Formula & Space group & Functional & Remark & Result & measured \\
\hline
orthorhombic Ba$_3$Gd$_2$P$_4$S$_{16}$ & #60 & BLYP & - & site-resolved spin magnetic moment of Gd 6.89 μB & - \\
CaMgSi & Pnma & vdW-DF2 & - & formation enthalpy -0.44 eV per atom & - \\
orthorhombic Pb$_2$(VO)$_3$(SeO$_3$)$_5$ & #62 & hybrid DFT (HSE06) & - & calculated bandgap 3.97 eV & Pb2(VO)3(SeO3)5 (orthorhombic): band gap 3.14 eV \\
monoclinic H$_4$B$_2$O$_4$ & #14 & revTPSS & it relaxed far from the starting structure & volume per atom 13.4 Å3/atom & volume 8.98 Å³/atom (273 K, diffraction) \\
delafossite CuAlO$_2$ & #166 & DFT (PBEsol) & of the electrons alone, at long wavelengths & refraction index 2.40; Δn 0.361 & - \\
tetragonal LaAu$_2$Ge$_2$ & #139 & LAK & - & formation enthalpy -0.53 eV per atom & - \\
tetragonal KN$_3$ & #140 & r2SCAN0 & of the electrons alone, at long wavelengths & refraction index 1.55; Δn 0.217 & size of the birefringence 0.14 (at 589 nm, approximate value) \\
rutile SnO2 & P42/mnm & BLYP & - & isotropic shear modulus 81.6 GPa; orientation-averaged Young's modulus 208 GPa; isotropic Poisson's ratio 0.276; elastic stiffness c11 194 GPa; elastic stiffness c12 122 GPa; elastic stiffness c13 113 GPa & shear modulus 101.7 GPa, Young's modulus 263 GPa (298 K), Poisson's ratio 0.29 (298 K), C11 261.7 GPa (cassiterite (rutile structure), 298 K), C12 177.2 GPa (single crystal), C13 155.5 GPa (single crystal) \\
chalcopyrite AgAlS$_2$ & - & MS2 & - & volume per atom 21.1 Å3/atom & volume 20.80 Å³/atom (diffraction) \\
tetragonal Ce1 Cu2 Si2 & I4/mmm & revPBE+D3 & - & magnetization M 0.00 Bohr magnetons per atom & - \\
rocksalt NaBr & #225 & hybrid DFT (HSE06) & - & total (electronic + ionic) dielectric constant 6.8 & static permittivity 5.99 (at 2 MHz) \\
monoclinic Tl$_2$Hg$_3$Se$_4$ & #15 & BLYP & it relaxed far from the starting structure & volume per atom 44.8 Å3/atom & volume 27.26 Å³/atom (293 K, diffraction) \\